Simulation summary

HSE06 run on (010)-oriented monoclinic Ge₃SSeTe surface [Cm, #8], 4.0 Å film finished: theoretical minimum direct band gap = 1.639 eV
PBEsol run on orthorhombic Zr₂Ge₃SiN₈ [Imm2, #44], neutral missing Ge atom (4-fold site), 28-atom cell, from the pure elements (remark: doubtful: the cell, or its vacuum, may be too small for this result) finished: E_form = 6.46 eV
r²SCANh run on SrSnP2O8 [P-3], neutral H interstitial, 36-atom cell finished: theoretical widest band gap in the vicinity of the Fermi level = 3.003 eV, theoretical energy gap between occupied and unoccupied states = 1.321 eV, total magnetic moment per cell = 1 Bohr magnetons, max. atomic spin moment ms = 0.447 Bohr magnetons; vs expt.: undoped SrSnP2O8 (phase not stated): optical gap 3.76 eV (UV absorption edge, UV-Vis absorption)
r²SCAN run on Ag6Cu5Al [Amm2], neutral B interstitial, 36-atom cell finished: density of states within about 0.4 eV of the Fermi energy = 0.290 states/eV per atom
r²SCAN run on monoclinic In₇As₅Sb₂ [Cm, #8] finished: a-axis lattice constant = 7.640 angstrom, unit-cell edge length b = 4.407 angstrom, c = 25.40 angstrom
r²SCAN run on KLuW2O8 [C2/c], Hf substituting for Lu, 1 in 4 finished: a-axis lattice constant = 10.63 angstrom, unit-cell edge length b = 10.24 angstrom, c = 7.348 angstrom, average distance from the dopant site to its 6 nearest neighbors = 2.130 angstrom, relative change in volume per atom = -1.769 %
HISS run on BaCo2F6 [P-31m], (11-20) surface, 5.3 Å film finished: E_vac − E_VBM = 8.08 eV
LDA run on trigonal TiSiC₂ [P3m1, #156] (remark: doubtful) finished: conduction-band effective mass = 0.28 m0
r²SCAN run on tetragonal FeVMg₆O₈ [P4/mmm, #123], neutral missing Mg atom (site 3 of 3), 32-atom cell (remark: doubtful: the cells may differ in a second way, such as a distortion that only some of them made, so their differences needn't come from the stated change) finished: density of states within about 0.4 eV of the Fermi energy = 0.139 states/eV per atom, electron spin polarization in an energy window around EF = 13.85 %
PET-OMAD-S (machine-learned potential) run on orthorhombic SnHfS₃Se [Imm2, #44] finished: Voigt–Reuss–Hill shear modulus = 25.47 GPa, polycrystalline Young's modulus (Hill) = 62.86 GPa, Poisson's ratio (Hill) = 0.234, polycrystalline longitudinal sound velocity = 3.629 km/s, transverse acoustic velocity vT in polycrystalline form = 2.139 km/s, θD from the mean sound velocity = 246.4 K
AM05 run on columbite-type tin dioxide, W-for-Sn substitution, 1 in 8 (remark: doubtful: the moment doesn't fit the electron count, so bands are partly filled on this k-mesh) finished: total magnetic moment per cell = 1.622 Bohr magnetons, max. atomic spin moment ms = 1.253 Bohr magnetons
PBEsol run on Cu3Sc2InO6 [C2/m] (remark: doubtful) finished: hole effective mass mh* harmonically averaged over directions = 2.574 m0
MACE-MPA-0 (machine-learned potential) run on Mg4Rh8Al3Si [Pm-3m] finished: atomic volume = 14.1 A^3/atom
PBEsol+DMFT run on orthorhombic iron disilicide finished: long-time d-shell moment in the paramagnet (maximum over sites) = 0.027 Bohr magnetons, maximum equal-time d-shell moment = 1.554 Bohr magnetons
mTASK run on SrMgAlSn2 [I-4m2], neutral Sn interstitial, 45-atom cell finished: density of states within about 0.4 eV of the Fermi energy = 0.250 states/eV per atom
r²SCAN run on Mo2RhPt [Pmm2], neutral Mo vacancy (site 2 of 2), 32-atom cell finished: density of states within about 0.4 eV of the Fermi energy = 0.712 states/eV per atom
SOGGA run on triclinic Ga₆N₂PAs₃ [P1, #1], S-for-N substitution (site 2 of 2), 1 in 4 (remark: doubtful: it includes the strain energy of another functional's geometry) finished: ΔE_sub = -0.75 eV
N12 run on CoAuSn4 [R-3m], (11-20) surface, 13.4 Å film (remark: doubtful: it includes the strain energy of another functional's geometry) finished: specific surface energy = 0.64 J/m^2
rSCAN run on trigonal Al₂Nb₇HfC₆ [P3m1, #156] finished: density of states within about 0.4 eV of the Fermi energy = 0.241 states/eV per atom
r²SCAN run on hexagonal In₃La₁₀Sb₃ [P6̄2m, #189], neutral In self-interstitial, 32-atom cell finished: maximum change in position of a host atom = 0.923 angstrom
LDA run on In4TeS3 [Pm], neutral In vacancy (site 1 of 4), 32-atom cell, from the pure elements (remark: doubtful: it includes the strain energy of another functional's geometry) finished: E_form = 3.17 eV
r²SCAN run on (112̄0)-oriented rhombohedral CuNiCo₂ surface [R3m, #160], 6.2 Å film finished: density of states within about 0.2 eV of the Fermi energy = 0.810 states/eV per atom, electron spin polarization in an energy window around EF = -67.95 %, max. atomic spin moment ms = 2.091 Bohr magnetons
GAM run on monoclinic HPbSeBr [C2/m, #12], Te-for-Br substitution, 1 in 6 finished: total magnetic moment per cell = 1 Bohr magnetons, max. atomic spin moment ms = 0.237 Bohr magnetons
SG4 run on triclinic SnPd₃Ni₃Sr₂ [P1, #1] finished: theoretical bandgap energy = 0.00 eV
HISS+SOC run on hexagonal tungsten ditelluride [P6̄m2, #187], two-dimensional structure, 1 layer finished: theoretical bandgap energy = 1.07 eV; vs expt.: WTe2 (1T' monolayer, Pmn21): band gap 0.06 eV (monolayer, film, doped, ARPES)
r²SCAN run on rhombohedral lithium niobate [R3c, #161], Ge-for-Li substitution, 1 in 8 finished: ΔE_sub = 5.13 eV
HSE06 run on tetragonal Ga₈Mg [I4/mmm, #139] finished: density of states within about 0.4 eV of the Fermi energy = 0.355 states/eV per atom
HSE06 run on tetragonal WTi₂Si₂ [P4/mbm, #127] finished: incompressibility = 200 GPa
r²SCAN+D3(BJ) run on In2AsBi [I-42d], (110) surface, 9.2 Å film finished: theoretical minimum direct band gap = 0.751 eV
AM05 run on Fe5B2 [Cmmm], (100) surface, 4.3 Å film finished: density of states within about 0.2 eV of the Fermi energy = 1.126 states/eV per atom, electron spin polarization in an energy window around EF = -58.18 %, max. atomic spin moment ms = 3.092 Bohr magnetons
r²SCAN+rVV10 run on rhombohedral IrSr₃LiO₆ [R3̄c, #167], Pd-for-Ir substitution, 1 in 4 finished: density of states within about 0.4 eV of the Fermi energy = 0.227 states/eV per atom, electron spin polarization in an energy window around EF = -96.66 %, total magnetic moment per cell = 7 Bohr magnetons, max. atomic spin moment ms = 1.121 Bohr magnetons
r²SCAN run on Hg2SSe [R3m] finished: atomic volume = 27.9 A^3/atom